HSE06@PBE run on ZnSn3O4 (Pmm2, orthorhombic), (001) in-plane biaxial strain of -0.75% finished: calculated smallest direct gap = 2.253 eV
GLLB-SC run on RbCsSiBrI5 (Imm2, orthorhombic), +2.4% biaxial strain in (001), no Poisson relaxation finished: calculated smallest direct gap = 1.462 eV
HSE06 hybrid DFT run on GeHfO4 (Cmmm, orthorhombic) finished: calculated smallest direct gap = 3.158 eV
GW (G₀W₀@PBE) run on MgGeN2 (magnesium germanium nitride) (R3m, rhombohedral) finished: calculated smallest direct gap = 1.081 eV [experimental value: MgGeN2 (Pna21): band gap = 4.28 eV (film, optical transmittance)]
DFT-LDA run on Al2GaScO6 (R3, rhombohedral), (0001) in-plane biaxial strain of +4.5% finished: calculated smallest direct gap = 3.129 eV
HSE06@PBE run on Ge4SSe2Te (Pm, monoclinic), sheared by +2.25% between the [100] and [010] axes finished: calculated smallest direct gap = 1.086 eV
DFT (PBEsol) run on ferroelectric LiNbO3 (R3c) finished: calculated smallest direct gap = 3.499 eV [experimental value: smallest direct gap = 4.12 eV (optical absorption)]
DFT (PBEsol) run on SiGe3 (P-4m2, tetragonal), (001) in-plane biaxial strain of -3% (remark: doubtful: the gap is so narrow that the bands may be crossed or inverted) finished: calculated smallest direct gap = 0.656 eV
HSE06 hybrid DFT run on HfSi3O8 (C2) finished: calculated smallest direct gap = 6.886 eV
rev-vdW-DF2 run on GeBiSbS4 (Cm, monoclinic) finished: calculated smallest direct gap = 0.302 eV
SCAN run on YGe2SbTe5 (P3m1, trigonal), cell parameters taken from ScGe2SbTe5 finished: calculated smallest direct gap = 0.387 eV
HSE06@PBE run on InAlO3 (R3c, rhombohedral) finished: calculated smallest direct gap = 4.278 eV
GLLB-SC run on M'-yttrium tantalate finished: calculated smallest direct gap = 6.989 eV [experimental value: YTaO4 (C2/c): band gap = 5.0 eV (transmittance)]
r2SCAN meta-GGA run on CdCl2 (cadmium chloride), 2D sheet, biaxial strain ε_∥ = +2% finished: calculated smallest direct gap = 4.602 eV
DFT (PBE) run on HfGeZr2O8 (P1, triclinic), +1.5% [100] uniaxial strain, lateral dimensions fixed finished: calculated smallest direct gap = 3.938 eV
PBEsol+U run on MgH2O2, sheet finished: calculated smallest direct gap = 3.295 eV
PBE0@PBE run on SnHfO4 (I4_1/a, tetragonal) finished: calculated smallest direct gap = 5.548 eV
GW (G₀W₀@PBE) run on CSiO4 (I-4, tetragonal) finished: calculated smallest direct gap = 10.16 eV
DFT (PBEsol) run on Cs2PdI6 (I4/mmm), +1% biaxial strain in the (001) plane, other dimensions held finished: calculated smallest direct gap = 0.617 eV
GW (G₀W₀@LDA) run on GaScYN3 (P3m1, trigonal) finished: calculated smallest direct gap = 2.813 eV
DFT (PBEsol) run on GeSi3 (Pmma) finished: calculated smallest direct gap = 0.559 eV
GW (G₀W₀@PBE) run on 3R-MoS2 (R3m), at 6 GPa finished: calculated smallest direct gap = 2.130 eV
LAK run on Ag2KCs3Sb2 (Pm, monoclinic), (001) in-plane biaxial strain of +3% finished: calculated smallest direct gap = 1.352 eV
HSE06@PBE run on Mg2Hg3STe4 (Cm) finished: calculated smallest direct gap = 0.910 eV